Simulation summary

Q: What does GFN1-xTB (tight binding) give for 21R-SiC [R3m, No. 160] (shear strain of +6.75% between the [11-20] and [1-100] directions)?
A: The harmonic mean of the directional hole effective masses is 1.008 mₑ.
Experiment gives unstrained SiC (α, hexagonal, P63mc) a hole mass of 1 m_e.

Task: estimate the PBE+D3(BJ) result for In2TeSe [R3m, No. 160] ((0001) plane strained biaxially by -4.5%).
Answer: harmonic mean of the directional hole effective masses 0.273 mₑ, energy difference ΔE with respect to the unstrained lattice 29.99 meV atom⁻¹ and mean biaxial stress (tension positive) -3.554 GPa

Task: estimate the GLLB-SC result for Ge3SiO8 [C2, No. 5].
Answer: harmonic mean of the directional hole effective masses 3.497 mₑ

Q: What does PBEsol give for Cd6Se5Te [R3, No. 146] ([0001] axis strained uniaxially by +2%)?
A: The harmonic mean of the directional hole effective masses is 0.144 mₑ, the energy difference ΔE with respect to the unstrained lattice is 2.034 meV atom⁻¹ and the applied uniaxial stress (σ > 0 for tension) is 1.203 GPa.

Q: What does PBEsol give for HfSi3O8 [Cmmm, No. 65]?
A: The harmonic mean of the directional hole effective masses is 1.642 mₑ.

Task: estimate the LDA result for SnPtS4 [P3m1, No. 156] ((0001) plane strained biaxially by +1.6%) (remark: doubtful).
Answer: harmonic mean of the directional hole effective masses 1.037 mₑ

Task: estimate the r2SCAN result for Hf3N2O3 [Cmcm] (+1.5% uniaxial strain along [001]).
Answer: harmonic mean of the directional hole effective masses 0.968 mₑ, energy difference ΔE with respect to the unstrained lattice 2.559 meV atom⁻¹ and applied uniaxial stress (σ > 0 for tension) 4.094 GPa

Task: estimate the PBE result for ZrWO5 [Pmm2, No. 25] (P = 10 GPa) (remark: doubtful).
Answer: harmonic mean of the directional hole effective masses 1.222 mₑ

Q: What does PBE give for La2SSe2 [P-6m2, No. 187]?
A: The harmonic mean of the directional hole effective masses is 0.450 mₑ.

Task: estimate the GLLB-SC result for GeSiC2 [P3m1, No. 156].
Answer: harmonic mean of the directional hole effective masses 0.549 mₑ

Task: estimate the PBEsol result for Ag2TaNbO6 [R3] (-1% biaxial strain in the (0001) plane).
Answer: harmonic mean of the directional hole effective masses 1.555 mₑ, energy difference ΔE with respect to the unstrained lattice 1.993 meV atom⁻¹ and mean biaxial stress (tension positive) -2.504 GPa

Q: What does PBEsol give for In2NBr [R3m, No. 160] (P = 2 GPa)?
A: The harmonic mean of the directional hole effective masses is 0.833 mₑ.

Task: estimate the PBEsol result for HfSiO4 [Fmmm, No. 69] ((100) plane strained biaxially by +1.2%) (remark: doubtful).
Answer: harmonic mean of the directional hole effective masses 1.691 mₑ

Task: estimate the PBE+D3(BJ) result for demicheleite-(Br) (BiSBr) [Pnma, No. 62] ((010) plane strained biaxially by +1%).
Answer: harmonic mean of the directional hole effective masses 0.966 mₑ

Task: estimate the PBE result for Hf2GeSiO8 [Cmm2, No. 35].
Answer: harmonic mean of the directional hole effective masses 2.157 mₑ

Q: What does r2SCAN give for LiBiTi2O6 [R3, No. 146] ((0001) plane strained biaxially by -1%) (remark: doubtful)?
A: The harmonic mean of the directional hole effective masses is 2.040 mₑ.

Q: What does mBJ give for InGa3O6 [R3] (on the lattice of Al3InO6) (remark: doubtful)?
A: The harmonic mean of the directional hole effective masses is 1.811 mₑ.

Q: What does LDA give for ZnInAlO4 [Imma] (remark: doubtful)?
A: The harmonic mean of the directional hole effective masses is 1.505 mₑ.

Q: What does PBE give for HfZrS4 [P2/m, No. 10] ((100) plane strained biaxially by -2%)?
A: The harmonic mean of the directional hole effective masses is 0.392 mₑ.

Task: estimate the GLLB-SC result for wurtzite GaN [P63mc, No. 186] ((0001) plane strained biaxially by +2%).
Answer: harmonic mean of the directional hole effective masses 0.418 mₑ
Experiment gives unstrained GaN (P63mc) a hole mass of 0.6 m_e (density-of-states).

Q: What does optB88-vdW give for SnGeC2 [Cm] (+1% biaxial strain in the (001) plane)?
A: The harmonic mean of the directional hole effective masses is 0.368 mₑ.

Q: What does PBEsol give for Li2PbSb2O7 [I4/mmm, No. 139]?
A: The harmonic mean of the directional hole effective masses is 1.341 mₑ.

Task: estimate the PBE result for Ga2B3P5 [Imm2, No. 44] ([001] axis strained uniaxially by -2.4%).
Answer: harmonic mean of the directional hole effective masses 0.280 mₑ

Q: What does GLLB-SC give for natroxalate (NaCO2) ([010] axis strained uniaxially by +1%) (remark: doubtful: the differences between the cells may be largely numerical noise or rounding)?
A: The harmonic mean of the directional hole effective masses is 3.106 mₑ.

Task: estimate the revPBE result for LaSc2In2N5 [R3m] (on the lattice of YSc2In2N5).
Answer: harmonic mean of the directional hole effective masses 0.605 mₑ

Task: estimate the LAK result for a 2D form of AgInI2 (uniaxially strained by -0.8% along a shortest lattice vector) (remark: doubtful).
Answer: harmonic mean of the directional hole effective masses 0.862 mₑ

Task: estimate the PBEsol result for Sc2Ga2AlN5 [R3m].
Answer: harmonic mean of the directional hole effective masses 0.657 mₑ

Task: estimate the PBE result for Zr2HfSiO8 [Cmmm, No. 65].
Answer: harmonic mean of the directional hole effective masses 2.328 mₑ

Task: estimate the LDA result for KLaTi2O6 [P4/mmm, No. 123] ((001) plane strained biaxially by -1%) (remark: doubtful).
Answer: harmonic mean of the directional hole effective masses 1.168 mₑ

Task: estimate the rev-vdW-DF2 result for WMo3S3Se5 [P3m1] (+2.4% biaxial strain in the (0001) plane, other dimensions held) (remark: doubtful: the gap is so narrow that the bands may be inverted).
Answer: harmonic mean of the directional hole effective masses 0.820 mₑ

Task: estimate the SCAN result for CsPbBr3 [Pm-3m, No. 221] (in the CsPbI3 lattice).
Answer: harmonic mean of the directional hole effective masses 0.281 mₑ
Measurements on unstrained CsPbBr3 (Pnma) find a hole mass of 0.26 m_e (angle-resolved photoelectron spectroscopy).

Task: estimate the r2SCAN result for Sr2PbZrO6 [Fm-3m] (at 5 GPa) (remark: doubtful).
Answer: harmonic mean of the directional hole effective masses 0.670 mₑ